| crystal | symmetry | case | experiment | functional | remark | result |
|---|---|---|---|---|---|---|
| hexagonal LiIr | P$\bar{6}$m2 | - | a = 2.649, c = 4.397 Å (diffraction) | RPBE | - | lattice constant a 2.680 Å; lattice constant c 4.441 Å |
| perovskite modification of SrZrO$_{3}$ | - | (111) film at 0% biaxial strain, space group Pnma, pseudocubic axes a ≤ b ≤ c | - | r²SCAN+rVV10 | not checked against measurements | lattice constant a 4.092 Å; lattice constant b 4.107 Å; lattice constant c 4.107 Å; volume per formula unit 69.03 Å³; mean bond angle at the anions that join octahedra 155.7 degrees; largest deviation of a cell angle from 90° 0.2 degrees |
| Zr-doped rutile TiO$_{2}$ (6 Zr replacing Ti in 8 formula units) | - | one quasirandom arrangement, vanishing stress tensor, sp. gr. Cm, ideal rutile crystal axes labeled so that a ≤ b | - | PBEsol | not checked against measurements | lattice constant a 4.801 Å; lattice constant b 4.801 Å; lattice constant c 3.167 Å; volume per formula unit 36.49 Å³; largest deviation of a cell angle from 90° 0.5 degrees |
| rock-salt AlN co-doped with 4.17 at.% Ca and 4.17 at.% Si (cation basis) | - | cell and ions relaxed to zero stress, single Al$_{44}$Ca$_{2}$Si$_{2}$N$_{48}$ SQS cell | - | PBEsol | not checked against measurements | lattice constant a 4.078 Å |